First-principles data

* B2NP (Cm), +2.4% [001] uniaxial strain, lateral dimensions fixed: GFN1-xTB (tight binding) theoretical VBM–CBM gap 0.00 eV
* BiAl3O6 (R3): BLYP cell volume per atom 10.8 A^3/atom
* Pb4Sn3Ge (P-43m): DFT (PBEsol) cell volume per atom 36.1 A^3/atom
* SrMn2BiO6 (I4mm): r2SCAN meta-GGA length of lattice vector a 5.459 angstrom, lattice parameter c 7.786 angstrom, volumetric mass density 7.193 g/cm³, nearest-neighbor distance averaged over all atoms 2.030 angstrom, d_min(Sr–first shell) 2.680 angstrom, longest Sr–neighbour distance in the first coordination sphere 2.815 angstrom
* Mg2SSe (P-4m2): DFT (PBE) cell volume per atom 24.9 A^3/atom
* LuAP (P63/mmc): RPBE theoretical smallest valence-to-conduction band gap at the same k-point 4.022 eV
* CdBrI, free-standing 2D crystal, biaxially strained in plane by +1.6%: DFT (PBEsol) nearest-neighbor distance averaged over all atoms 2.869 angstrom, height difference Δz between the highest and lowest atoms 3.193 angstrom, d_min(I–first shell) 2.959 angstrom, longest I–neighbour distance in the first coordination sphere 2.959 angstrom
* FeCoPdRh (Pmmm): DFT (PBEsol) mean carrier speed at the Fermi energy 3.226 10⁵ m/s, spin polarisation near the Fermi level -29.56 %, max. atomic spin moment m_s 2.980 μ_B
* Al4TeSe2S (P3m1): MACE-MPA-0+D3(BJ) (machine-learned potential) cell volume per atom 25.1 A^3/atom
* Li2BiSbO6 (R3), (0001) plane strained biaxially by -0.8%: DFT-LDA electron effective mass m* 0.45 mₑ
* chromium arsenate (I-4), lattice fixed to that of AlAsO4: DFT (PBE) N(E) within ~0.2 eV of E_F 0.725 states/eV per atom, spin polarisation near the Fermi level 100 %, max. atomic spin moment m_s 2.227 μ_B
* w-BN (P63mc), +2% biaxial strain in the (0001) plane: DFT (PBE) cell volume per atom 6.2 A^3/atom [expt.: unstrained BN (F-43m): volume 5.91 Å³/atom (diffraction)]
* LaAg2 (P6/mmm): MACE-MPA-0 (machine-learned potential) lowest zone-centre optic mode frequency (negative when imaginary) 69.52 cm-1
* Zn4RhFeO7 (P63/mmc): PBE+U net magnetization 0.37 μ_B/atom
* TiSi2N4 (I-42d), lattice fixed to that of GeSi2N4: DFT (PBE) theoretical smallest valence-to-conduction band gap at the same k-point 2.379 eV
* LaYLu2O6 (Pm), -2% uniaxial strain along [100]: r2SCAN meta-GGA (remark: doubtful) electron effective mass m* 0.67 mₑ